Compound  Space group  Case  observed  Theory  Result
monoclinic MoAu3P2  Cm  -  -  r2SCAN+rVV10  formation energy -0.25 eV/atom
tetragonal HgCdSe2  I-42d  -  -  HSE06+D3  bulk modulus in HSE06 58 GPa; shear modulus in HSE06 15 GPa; Young's modulus in HSE06 42 GPa; mean sound speed 1.66 km/s; shear modulus of the softest plane and direction 8.0 GPa
UReO6  P21/c  -  -  r2SCAN+rVV10  calculated least direct gap 1.63 eV
GaNb4S8  F-43m  -  band gap = 0.13 eV (cubic lacunar spinel, single crystal, 300 K, infrared reflectivity)  PBEsol+DMFT at 600 K with a fixed double counting, paramagnetic  paramagnet's gap by DMFT 0.0 eV; mass enhancement by DMFT 1.15; electronic heat capacity coefficient γ by DMFT, per formula unit 17.7 mJ/(mol K²); largest instantaneous local moment along one axis by DMFT 1.68 μB; paramagnet's largest lasting local moment along one axis by DMFT 0.19 μB
half-Heusler MnNiAs  -  (331) slab  -  r2SCAN  surface energy 1.45 J/m2
monoclinic K2BaSrO3  P21/m  without spin polarization  -  r2SCAN  calculated band gap 0.70 eV
CdUO4  Cmmm  no spin  -  r2SCAN  formation energy -2.66 eV/atom
orthorhombic CsMn4AsTe3  Amm2  (001) slab  -  r2SCAN+rVV10  surface energy 0.22 J/m2
orthorhombic Na3Mn2P3  Pmma  -  -  r2SCAN  volume 19.2 Å³/atom
orthorhombic ScW4B  Pmmn  -  -  r2SCAN  volume 15.4 Å³/atom
CaBiFeO4  I4mm  -  -  r2SCAN+U  formation energy -1.96 eV/atom
hexagonal barium hexaferrite  P63mc  -  BaFe12O19 (magnetoplumbite, M, P63/mmc): density = 5.28 g/cm³ (298 K, X-ray)  HSE06  calculated least direct gap 3.12 eV; density 5.29 g/cm³; energy above competing phases 2 meV/atom
orthorhombic lithium manganate(V)  Pmn21  -  -  HSE06  formation energy -1.83 eV/atom
Lu4FeSbO10  P21/c  -  -  r2SCAN+U  volume 13.2 Å³/atom
monoclinic Au2IrWSe6  P21/m  -  -  r2SCAN+rVV10  density 9.30 g/cm³; energy above competing phases 88 meV/atom; cohesive energy 4.25 eV/atom; states at Fermi level 0.06 per eV per atom
monoclinic Hg3Bi2P4  Pm  -  -  r2SCAN+rVV10  magnetic moment 0.00 μB/atom
AuNbSbTe4  Cmcm  -  -  r2SCAN+rVV10  volume 29.5 Å³/atom
monoclinic Ca4Zn2NiO2S5  C2/m  -  -  HSE06  calculated band gap 0.00 eV
triclinic Li2NiP4O12  P-1  -  -  HSE06  volume 13.2 Å³/atom
monoclinic Fe3Ga5O12  P21  -  -  HSE06  calculated least direct gap 4.08 eV
tetragonal BaCuFeO3  I4/mmm  -  -  r2SCAN+U  largest atomic moment 3.71 μB; magnetisation 0.00 T; lead of parallel spins over the best other order -136 meV per magnetic atom
rhombohedral YAg2ScO4  R-3m  -  -  r2SCAN  density 5.97 g/cm³; energy above competing phases 174 meV/atom; cohesive energy 5.47 eV/atom
triclinic PtSnO3(CO3)  P1  -  -  r2SCAN+rVV10  calculated band gap 0.39 eV
TiVAs2  P21/m  double counting: fixed, bands: pbesol, kelvin: 600  -  PBEsol+DMFT at 600 K with a fixed double counting  magnetic ions' share of the states at the poorer edge of the gap by DMFT, taken as 0 if there is no gap or a wide band sets it 0.00 %